monoclinic Sn3GeO4 (No. 8) | r²SCAN | electron effective mass: 0.34 mₑ
orthorhombic YSc2In2N5 (No. 38) | r²SCAN | electron effective mass: 0.34 mₑ
rhombohedral As2SeTe2 (No. 166) | PBE+D4 (remark: doubtful: the gap is so narrow that the bands may be inverted) | directionally averaged hole effective mass (harmonic mean): 0.119 mₑ
Zn4HfSnO8 (P2/m), on the lattice of Cd4HfSnO8 | r²SCAN (remark: doubtful) | directionally averaged hole effective mass (harmonic mean): 1.201 mₑ
orthorhombic HfNbZr2S8 (No. 21) | PET-MAD-S 1.6 (machine-learned potential) (remark: without LO-TO splitting) | highest Γ-point phonon frequency: 418 cm⁻¹
CsTlTiH6 (P3m1) | PBEsol | lowest q = 0 optical phonon frequency ν_opt (minus sign if imaginary): 59.50 cm⁻¹ | mean electronic dielectric constant ε∞: 8.229 | directionally averaged long-wavelength refractive index: 2.869
hexagonal cesium nickel chloride (No. 194), -1.2% [0001] uniaxial strain | vdW-DF-cx | calculated bandgap: 0.92 eV [measured: unstrained CsNiCl3 (P63/mmc): optical gap = 3.51 eV (powder, diffuse reflectance)]
rhombohedral SnNiTe2 (No. 166) | PBEsol | cell volume per atom: 23.2 Å^3/atom
trigonal MnTiAsP (No. 156) | MACE-MPA-0 (machine-learned potential) | incompressibility: 62 GPa
Ag2AuSn (F-43m) | PBEsol | calculated bandgap: 0.00 eV
NbPO5 (Cc), on the lattice of NbSbO5 | r²SCANh | calculated min. direct gap: 4.054 eV
tetragonal TaSbO5 (No. 107) | LAK (remark: doubtful: it includes the strain energy of another functional's geometry) | formation energy per atom: -2.21 eV/atom
MgTiB4 (Pmmm) | SevenNet-0 (machine-learned potential) | cell volume per atom: 8.9 Å^3/atom
monoclinic AgCu4As3S4 (No. 6), -1.5% (001) biaxial strain | PET-MAD-S 1.6 (machine-learned potential) | E(ε) − E(0): 2.565 meV per atom | mean in-plane stress (negative in compression): -1.401 GPa
rhombohedral Ni4GeSi3 (No. 146) | LDA (remark: doubtful: it includes the strain energy of another functional's geometry) | formation energy per atom: -0.39 eV/atom
rhombohedral Pb3CdSSe3 (No. 160), +1% (0001) biaxial strain | HSE06 | calculated bandgap: 0.88 eV
orthorhombic V2NiSi6 (No. 71) | optB88-vdW | near-Fermi-level density of states (DOS, window half-width ≈ 0.2 eV): 0.511 states/eV per atom
tetragonal Gd7Fe4InGe12 (No. 83) | PBE+U | cell volume per atom: 19.7 Å^3/atom
rhombohedral NaLiTaNbO6 (No. 146) | PBE | a: 5.401 Å | unit cell dimension c: 13.95 Å | calculated density: 5.651 g/cm³ | ⟨dNN⟩: 1.976 Å | shortest Li–neighbor distance in the first coordination shell: 2.172 Å | longest center-to-vertex distance in the Li coordination polyhedron: 2.302 Å
tetragonal Cu2InAlTe4 (No. 82), -1.2% [110] uniaxial strain | LDA (remark: doubtful: it includes the strain energy of another functional's geometry) | E(ε) − E(0): -0.186 meV per atom
orthorhombic AuGa3 (No. 38), +1.5% (001) biaxial strain | PBEsol (remark: doubtful) | E(ε) − E(0): 2.524 meV per atom
GeZnO2 (Pmma) | HSE06 | calculated bandgap: 0.98 eV
orthorhombic W2TaSi6 (No. 69) | LAK (remark: doubtful: it includes the strain energy of another functional's geometry) | formation energy per atom: -0.23 eV/atom
orthorhombic SnGeSi2O8 (No. 35) | SevenNet-l3i5 (machine-learned potential) | formation energy per atom: -2.03 eV/atom
monoclinic Ti2IrNiSi2 (No. 11) | PBE (remark: doubtful: the average over energy may be far from the value at the Fermi level itself, and can even change the other way) | near-Fermi-level density of states (DOS, window half-width ≈ 0.4 eV): 0.674 states/eV per atom
tetragonal Sn2ZrTiO6 (No. 99), 4 GPa | PBEsol | cell volume per atom: 13.0 Å^3/atom
hexagonal ZrCrN2 (No. 187) | PBE (remark: not the ground state) | calculated density: 5.570 g/cm³ | ⟨dNN⟩: 2.122 Å | a: 3.675 Å | unit cell dimension c: 4.364 Å | mean bond length between the Cr site and its 5 nearest neighbours: 2.146 Å
ZrPtS4 (P2/m) | LDA | electron effective mass: 0.43 mₑ
hexagonal bismuth monoiodide (No. 194) | PW91 | near-Fermi-level density of states (DOS, window half-width ≈ 0.2 eV): 1.033 states/eV per atom | Fermi velocity averaged over the Fermi surface: 4.759 10⁵ m/s
LiCd (Pm-3m) | PET-OMat-S (machine-learned potential) | formation energy per atom: -0.27 eV/atom
tetragonal Nb4N5 (No. 87), -1.5% (100) biaxial strain | PBE | unit cell dimension c: 4.226 Å | calculated density: 7.359 g/cm³ | ⟨dNN⟩: 2.095 Å | shortest N–neighbor distance in the first coordination shell: 2.065 Å | longest center-to-vertex distance in the N coordination polyhedron: 2.228 Å | (100) out-of-plane strain: 0.793 % [measured: unstrained Nb4N5 (I4/m): a = 6.853, c = 4.27 Å (powder)]
rhombohedral YIn2AlO6 (No. 146), +1.6% [0001] uniaxial strain | HSE06@PBE | calculated bandgap: 3.87 eV